Computed values

| crystal | symmetry | case | method | remark | volume [Å³ per atom] | measured |
|---|---|---|---|---|---|---|
| iron disilicide | Fm-3m | - | vdW-DF-cx | - | 13 | FeSi2 (P4/mmm): volume = 12.47 Å³/atom (diffraction) |
| cadmium diarsenide | I4_122 | +1.6% biaxial strain in the (100) plane | GGA-PBEsol | - | 25 | - |
| AlTiO3 | R-3 | - | GGA-PBEsol | - | 10 | - |
| Sn4K2SeS7 | P1 | +2% biaxial strain in the (010) plane | GGA-PBEsol | - | 30 | - |
| Sn2Si2CGe3 | Cmm2 | - | PET-OMAD-S (machine-learned potential) | - | 21 | - |
| Nb2ZrSiC4 | R3m | - | r²SCAN | - | 11 | - |
| strontium orthosilicate | I4/mmm | - | TM | - | 12 | - |
| Na2CsAs | R-3m | - | PBEsol+D3 | - | 32 | - |
| RuNiIr6 | Cmmm | -1.2% biaxial strain in the (001) plane | r²SCAN | - | 14 | - |
| AlGa4BAs4Sb2 | Cm | - | SevenNet-l3i5 (machine-learned potential) | - | 24 | - |
| carbon diselenide | P4_2/mnm | at 0.5 GPa | optB88-vdW | - | 29 | - |
| lithium tetrachlorogallate | I-4 | at 0.5 GPa | HSE | doubtful: two programs disagree under PBEsol | 27 | - |
| Fe3CrLi4O8 | P2/m | - | GGA-PBEsol | doubtful | 8 | - |
| GaIr3La2Si4 | P-4m2 | at 3 GPa | GGA-PBEsol | - | 17 | - |
| magnesium thiogallate | R3m | - | MS1 | - | 20 | MgGa2S4 (C2/c): volume = 20.81 Å³/atom (diffraction) |
| ReVMo2Te8 | Imm2 | - | rev-vdW-DF2 | - | 25 | - |
| RhCe2Ge | P2_1/m | - | MACE-MPA-0 (machine-learned potential) | - | 23 | - |
| In2Sc6N | Fm-3m | - | r²SCAN | - | 20 | - |
| Sr2AlNbO6 | Fm-3m | +1.5% biaxial strain in the (001) plane | HSE | - | 12 | - |
| Co3Ni | P-6m2 | +0.5% biaxial strain in the (0001) plane | DFT-LDA | - | 10 | - |
| Be2Si2BiAs3 | C2 | - | TPSS | - | 21 | - |
| CdSrPBr | R3m | - | HSE | - | 30 | - |
| IrSr3 | P6_322 | - | r²SCAN | - | 41 | - |
| Hf2GaRbO6 | P4/mmm | at 7.5 GPa | PET-MAD-S 1.6 (machine-learned potential) | - | 14 | - |